First-principles data

When neutral Nb on the Zr site (site 2 of 2) in NbZr3C4 (R-3m) (32-atom cell, chemical potentials of the pure elements) is calculated with DFT (PBEsol), the ΔEf is 0.44 eV. When Ni7Zr3HfGe6 (R-3m) is calculated with r2SCAN meta-GGA (remark: doubtful: it includes the strain energy of another functional's geometry), the alloy formation enthalpy from the Im-3m parent compounds Hf4Ni7Ge6 and Zr4Ni7Ge6 is -0.812 meV/atom. We ran PET-MAD-S 1.6 (machine-learned potential) on AlTi2C MAX phase (P63/mmc) and found that its mean atomic volume is 13.9 A^3/atom. We ran DFT-LDA on neutral Bi on the Te site (next to 3 Bi) in Bi2MnTe4 (R-3m) (28 atoms per supercell) (remark: doubtful: the moment doesn't fit the electron count, so bands are partly filled on this k-mesh) and found that its net spin magnetization integrated over the cell is 19.21 Bohr magnetons and its highest spin magnetic moment among all atomic sites is 4.553 Bohr magnetons. When a (100)-oriented surface of SnSi2Ge3 (I-4m2) (H-terminated 4.0 Å slab) is calculated with DFT (PBEsol), the ionization potential (IP) is 4.67 eV. When an O-on-N substitution (site 6 of 6) in TiZr3Hf2N6 (P3m1) (16.7% O doping) is calculated with DFT-LDA, the mean density of states in a window of roughly ±0.4 eV centred on EF is 0.351 states/eV per atom. We ran MACE-MPA-0+D3(BJ) (machine-learned potential) on neutral C on the Si site (site 2 of 3) in 6H-silicon carbide (in the carbon-rich limit, using a cell of 48 atoms) and found that its ΔEf is 3.50 eV. Measurements on bulk Bi2Te2S (R-3m) find a band gap of 0.22 eV (polycrystal, from the Seebeck coefficient against temperature). When a sheet of Bi2Te2S (R-3m) (2 layers) is calculated with PBEsol+D3(BJ), the calculated Eg^dir is 0.644 eV. When a (10-10)-oriented surface of Zr2HfS6 (P-3m1) (thickness t = 8.1 Å) is calculated with rVV10, the EA is 5.26 eV. We ran MACE-MPA-0 (machine-learned potential) on ZrHfLa2O7 (Imma) and found that its mean atomic volume is 14.5 A^3/atom. We ran DFT (PBEsol) on a Sn-on-Cr substitution in chromium borate (CrBO3) (R-3c) (1 in every 8 substituted) and found that its net spin magnetization integrated over the cell is 21.97 Bohr magnetons and its highest spin magnetic moment among all atomic sites is 2.541 Bohr magnetons. When MoWC2 (P-3m1) is calculated with DFT (PBE), the mean atomic volume is 10.6 A^3/atom.